Compound & Symmetry & Case & Method & Remark & Result & measured \\
\hline
Ta3Nb2C5 & R-3m & +1% biaxial strain in the (0001) plane & DFT-PBEsol & - & lattice constant a 3.175 Å; lattice constant c 38.22 Å; density 11.78 g/cm³; mean distance to the nearest neighbour 2.228 Å; shortest distance from Nb to its first shell of neighbours 2.230 Å; longest distance from Nb to its first shell of neighbours 2.243 Å & - \\
NiAs-type CrTe & P63/mmc & - & vdW-DF-C09 & - & computed band gap 0.00 eV & band gap 0 eV (B8_1 (NiAs type), metallic, no gap) \\
InTlS$_2$-III & - & - & DFT-PBEsol & doubtful: the gap is so narrow that the bands may be crossed or inverted & computed band gap 0.08 eV & InTlS2 (C2/c): band gap 2.2 eV (indirect) \\
ZrMg$_2$SiO$_6$ & R3, rhombohedral & cell parameters taken from Mg$_2$TiSiO$_6$ & PBE+U & doubtful & hole mass (harmonic mean over directions) 2.492 m_e & - \\
LaLuY2O6 & P3m1 & -1.5% biaxial strain in the (0001) plane & DFT-PBE & - & strain normal to the (0001) plane 1.709 % & - \\
NiCo$_2$Fe$_3$ & P4/mmm, tetragonal & -3% (001) biaxial strain & PET-OMat-S (machine-learned potential) & - & volume 11.4 Å³ per atom & - \\
SrLi$_2$ & Fd-3m, cubic & - & DFT-r2SCAN & - & formation energy 0.00 eV per atom & - \\
LuTaO4 & P-4m2 & - & DFT (LDA) & - & hole mass (harmonic mean over directions) 1.419 m_e & - \\
In2PAs & P3m1 & +3% biaxial strain in the (0001) plane & DFT-r2SCAN & - & computed smallest direct gap 0.232 eV & - \\
ordered Sc$_{0.5}$In$_{0.5}$N & R-3m, rhombohedral & -1% (0001) biaxial strain & r2SCANh & - & computed band gap 2.93 eV & - \\
ordered HfSn$_{0.5}$Si$_{0.5}$O$_4$ & I-4m2, tetragonal & +3% (001) biaxial strain & GW (G0W0 from PBE) & - & computed band gap 5.00 eV & - \\
CdMoTa$_2$ & Fm-3m, cubic & - & DFT-PBE & - & density of states at the Fermi level 0.260 states/eV per atom; mean Fermi velocity 2.384 10⁵ m/s & - \\
ordered PdIrGe$_{0.5}$Si$_{0.5}$ & P-6m2, hexagonal & - & BLYP & doubtful: it includes the strain energy of another functional's geometry & formation energy 0.10 eV per atom & - \\
AlN & - & under an applied pressure of 12 GPa & HSEsol & - & computed smallest direct gap 5.847 eV & AlN (2H, P63mc) at ambient pressure: band gap 6.2 eV (direct) \\
BaSr2Ti3O9 & P4/mmm & - & DFT (LDA) & doubtful: it includes the strain energy of another functional's geometry & formation energy -3.51 eV per atom & - \\
Sb2S3 & - & sheet, -0.8% uniaxial strain along a shortest lattice vector & PET-OMAD-S (machine-learned potential) & - & energy relative to the unstrained cell 0.226 meV/atom; uniaxial stress, positive in tension -0.388 N/m & - \\
rhombohedral Sb & R-3m, rhombohedral & - & DFT-PBEsol & - & lattice constant a 4.327 Å; lattice constant c 11.05 Å; density 6.770 g/cm³; mean distance to the nearest neighbour 2.931 Å; shortest distance from Sb to another atom 2.931 Å & a = 4.31, c = 11.279 Å (arsenic structure, 299 K, X-ray diffraction), density 6.7 g/cm³ (rhombohedral, 293 K) \\
ordered Ga$_{1.5}$Al$_{0.5}$BN$_3$ & Cm, monoclinic & - & MACE-MPA-0 (machine-learned potential) & without LO-TO splitting & highest zone-center phonon frequency 910 cm⁻¹ & - \\
WC-type MoN & P-6m2, hexagonal & - & DFT-PBEsol & - & lowest optical phonon at the zone centre (negative if imaginary) 506.8 cm⁻¹ & - \\
Ta$_2$NiS$_4$ & - & two-dimensional crystal & revPBE & - & density of states within about 0.2 eV of the Fermi level 0.529 states/eV per atom & - \\
HgSiNBi & P3m1, trigonal & - & DFT-PBE & - & elastic constant C13 25.96 GPa; elastic constant C33 106.2 GPa; elastic constant C44 5.68 GPa; Poisson's ratio (Hill average) 0.367; longitudinal speed of sound in a polycrystal 2.983 km/s; transverse speed of sound in a polycrystal 1.368 km/s & - \\
AlGaInSb$_3$ & P3m1, trigonal & +2.25% uniaxial deformation along [1-100] & DFT-PBEsol & - & volume 31.1 Å³ per atom & - \\
Ni$_3$Mg$_2$P & R-3m, rhombohedral & - & PW91 & - & density of states within about 0.2 eV of the Fermi level 0.521 states/eV per atom & - \\
VNb$_2$N$_3$ & P-6m2, hexagonal & under an applied pressure of 4 GPa & DFT (LDA) & - & density of states within about 0.2 eV of the Fermi level 0.154 states/eV per atom & - \\
ordered CdS$_{0.25}$Se$_{0.5}$Te$_{0.25}$ & P3m1, trigonal & +2% (0001) biaxial strain & Stillinger-Weber (force field) & without LO-TO splitting & highest zone-center phonon frequency 342 cm⁻¹ & - \\
Zr2NSe & R-3m & - & PW91 & - & density of states within about 0.2 eV of the Fermi level 0.429 states/eV per atom; mean Fermi velocity 4.834 10⁵ m/s & - \\
ordered InP$_{0.25}$As$_{0.5}$Sb$_{0.25}$ & R3m, rhombohedral & -0.75% (0001) biaxial strain & PET-OMat-S (machine-learned potential) & - & energy relative to the unstrained cell 0.988 meV/atom; mean in-plane stress, positive in tension -0.698 GPa & - \\
Hf$_2$N$_2$S & P-3m1, trigonal & - & SevenNet-0 (machine-learned potential) & - & volume 14.3 Å³ per atom & - \\
FeF$_2$ & P4$_2$/mnm, tetragonal & - & PBE+U & - & largest spin moment on one atom 3.726 μB & ordered moment 3.93 μB (rutile, single crystal, for Fe, high-energy nonresonant magnetic x-ray diffraction) \\
Zn4S3Te & P3m1 & - & MACE-MPA-0 (machine-learned potential) & - & volume 22.3 Å³ per atom & - \\
ordered Sn$_{0.5}$Si$_{0.5}$Se$_2$ & C2, monoclinic & - & HSE06@PBE & - & computed smallest direct gap 1.794 eV & - \\
ordered Sn$_{0.5}$Ge$_{0.25}$Si$_{0.25}$ & Pmm2, orthorhombic & +1% uniaxial deformation along [001] & GFN1-xTB (tight binding) & - & volume 27.7 Å³ per atom & - \\